Compound, Space group, System, Theory, Volume [Å³/atom], lab value
wurtzite CuI, P63mc, +3% uniaxial strain along [0001], DFT (PBE), 28.5, unstrained CuI (P63mc): volume 28.51 Å³/atom (diffraction)
AlBN2, No. 187, under 2 GPa pressure, PET-MAD-S 1.6+D3(BJ) (machine-learned potential), 11.9, -
hcp Ag, No. 194, -, DFT (PBEsol), 16.7, volume 17.81 Å³/atom (diffraction)
Mg2ZnO3, P-3m1, +2% biaxial strain in the (0001) plane, DFT (PBEsol), 11.4, -
Pd2RuNiGe2, No. 187, under 5 GPa pressure, DFT (PBEsol), 13.3, -
C2Si5, Imma, -, GFN1-xTB (tight binding), 20.0, -
wurtzite InN, -, (11-20) in-plane biaxial strain of -1%, GFN1-xTB (tight binding), 17.2, unstrained InN (P63mc): volume 15.39 Å³/atom (diffraction)
Zn3InAlO6, No. 160, (0001) in-plane biaxial strain of -1%, PET-OMAD-S (machine-learned potential), 11.3, -
B2 YZn, -, (111) in-plane biaxial strain of -1%, DFT (PBE), 22.7, unstrained YZn (Pm-3m): volume 22.56 Å³/atom (diffraction)
Ga3SbS4, No. 139, (001) in-plane biaxial strain of -4.5%, r2SCAN meta-GGA, 18.7, -
ZrNiSi2, Pmn21, -, DFT (PBE), 14.5, -
Al4Se3S, P3m1, -0.5% biaxial strain in the (0001) plane, PBEsol+D3, 23.4, -
GaS, P-6m2, -, MACE-MPA-0+D3(BJ) (machine-learned potential), 22.1, GaS (P63/mmc): volume 21.57 Å³/atom (diffraction)
PbSnHfTiO6, No. 216, under 9 GPa pressure, DFT (PBE), 12.6, -
MgZn5STe5, No. 156, -, PET-MAD-S 1.6 (machine-learned potential), 27.8, -
PtPd5Ge2Si, Pm, -2% uniaxial strain along [100], PET-OMat-S (machine-learned potential), 15.2, -
Ag2CuAl, No. 123, under 4 GPa pressure, EAM (force field), 15.3, -
TiSi2, No. 225, -, SevenNet-l3i5 (machine-learned potential), 17.6, TiSi2 (Fddd): volume 14.14 Å³/atom (diffraction)
Pt2Ge, No. 194, -, DFT (PBE), 16.0, -
ordered Cd0.1Zn0.9, No. 38, (001) in-plane biaxial strain of +0.75%, r2SCAN meta-GGA, 15.1, -
wurtzite InSb, -, uniaxial strain ε = -0.8% along [1-100], DFT (PBE), 35.9, unstrained InSb (F-43m): volume 33.85 Å³/atom (diffraction)
Tm3Co6Hg2, Im-3m, -, DFT (PBE), 17.2, -
SnSi3CGe3, No. 8, (001) in-plane biaxial strain of -1.5%, GFN1-xTB (tight binding), 19.9, -
Na2CaNI, No. 123, uniaxial strain ε = -1.5% along [100], PBE+D2, 21.6, -